Calculated properties

When GaBP2 in P3m1 (+1% biaxial strain in the (0001) plane) is calculated with SevenNet-0 (machine-learned potential) (remark: without LO-TO splitting), the maximum zone-center phonon frequency (no LO-TO splitting) is 599 cm^-1.
In the lab, Sn (alpha (diamond cubic), Fd-3m) shows a highest zone-centre phonon of 196.7 cm⁻¹ (film, 300 K, Raman mapping). We ran DFT (LDA) on alpha-Sn in Fd-3m (remark: without LO-TO splitting) and found that its maximum zone-center phonon frequency (no LO-TO splitting) is 195 cm^-1.
When barium zirconium titanium oxide (Ba2ZrTiO6) in P4mm is calculated with DFT-PBE (remark: without LO-TO splitting), the maximum zone-center phonon frequency (no LO-TO splitting) is 666 cm^-1.
We ran MACE-MPA-0 (machine-learned potential) on CoCaOS in Cmcm (remark: without LO-TO splitting) and found that its maximum zone-center phonon frequency (no LO-TO splitting) is 338 cm^-1.
We ran DFT (LDA) on Na4AsBr in I4/mmm (-1% biaxial strain in the (001) plane) (remark: without LO-TO splitting) and found that its maximum zone-center phonon frequency (no LO-TO splitting) is 225 cm^-1.
When iridium nickel silicide (Ir4NiSi10) in I4/m is calculated with MACE-MPA-0 (machine-learned potential) (remark: without LO-TO splitting), the maximum zone-center phonon frequency (no LO-TO splitting) is 360 cm^-1.
When hafnium tungsten nitride (HfWN2) in P-6m2 is calculated with PET-OMat-S (machine-learned potential) (remark: without LO-TO splitting), the maximum zone-center phonon frequency (no LO-TO splitting) is 548 cm^-1.
We ran DFT (r2SCAN) on TiSi2C3 in I-4m2 (remark: without LO-TO splitting) and found that its maximum zone-center phonon frequency (no LO-TO splitting) is 839 cm^-1.
We ran DFT-PBE on the Pt-Pd compound PtPd2 in I4/mmm (remark: without LO-TO splitting) and found that its maximum zone-center phonon frequency (no LO-TO splitting) is 189 cm^-1.
When unstrained GaSb (zinc blende, F-43m) is measured, the highest zone-centre phonon is 225.6 cm⁻¹ (Raman scattering). We ran DFT-PBEsol on zinc-blende GaSb in F-43m (+1.6% uniaxial strain along [001]) (remark: without LO-TO splitting) and found that its maximum zone-center phonon frequency (no LO-TO splitting) is 220 cm^-1.
Experiment gives SrWO4 (I41/a) at ambient pressure a highest zone-centre phonon of 921 cm⁻¹ (room-temperature Raman scattering). When scheelite SrWO4 in I41/a (at 2 GPa) is calculated with DFT-PBE (remark: without LO-TO splitting), the maximum zone-center phonon frequency (no LO-TO splitting) is 906 cm^-1.
When WC-type TaC in P-6m2 is calculated with BLYP (remark: without LO-TO splitting), the maximum zone-center phonon frequency (no LO-TO splitting) is 461 cm^-1.
We ran PET-OMAD-S (machine-learned potential) on tungsten niobium silicide (W3NbSi8) in P2/m (remark: without LO-TO splitting) and found that its maximum zone-center phonon frequency (no LO-TO splitting) is 401 cm^-1.
We ran DFT-PBEsol on ordered Sn0.2Si0.8C in Imm2 (+1% biaxial strain in the (001) plane) (remark: without LO-TO splitting) and found that its maximum zone-center phonon frequency (no LO-TO splitting) is 847 cm^-1.
When barium palladium antimonide (BaPd2Sb2) in P4/mmm is calculated with PET-OMat-S (machine-learned potential) (remark: without LO-TO splitting), the maximum zone-center phonon frequency (no LO-TO splitting) is 174 cm^-1.
Experiment gives CaF2 (Fm-3m) a highest zone-centre phonon of 320 cm⁻¹ (fluorite, Raman spectroscopy). When CaF2 in Fm-3m is calculated with DFT-PBE (remark: without LO-TO splitting), the maximum zone-center phonon frequency (no LO-TO splitting) is 306 cm^-1.